Calculated properties

* tetragonal Ge₂HfSnO₆ (space group No. 123): PBE formation energy -1.6 eV/atom
* cubic BaF2 (space group Fm-3m): PBE lowest optical phonon at the zone centre (negative if imaginary) 166.4 cm⁻¹, mean electronic relative permittivity 2.329; vs experiment: electronic permittivity = 2.16
* t-zirconium oxide, at p = 6 GPa: LDA (remark: without LO-TO splitting) highest zone-center phonon frequency 687 cm-1; vs experiment: ZrO2 (tetragonal, P42/nmc) at ambient pressure: highest zone-centre phonon = 648 cm⁻¹ (powder, Raman spectroscopy)
* rhombohedral Ba₂LaRuO₆ (space group No. 148): MACE-MPA-0 (machine-learned potential) volume 16 Å³/atom; vs experiment: Ba2LaRuO6 (P-1): volume = 15.59 Å³/atom (diffraction)
* rhombohedral HfSiC₂ (space group No. 160): PBE+SOC (remark: doubtful: it includes the strain energy of another functional's geometry) formation energy -0.1 eV/atom
* orthorhombic ZrTa₃C₄ (space group No. 25): PET-OMat-S (machine-learned potential) bulk modulus 247 GPa
* monoclinic MgNa₂SnSe₄ (space group No. 12), keeping the MgAg₂SnSe₄ lattice: PBE mean distance to the nearest neighbour 2.745 Å, mean distance from the Na site to its 6 nearest neighbours 2.922 Å
* ZB gallium monoarsenide, [001] axis strained by -3%, remaining dimensions unchanged: WC energy relative to the unstrained cell 7.154 meV/atom, uniaxial stress, positive in tension -3.331 GPa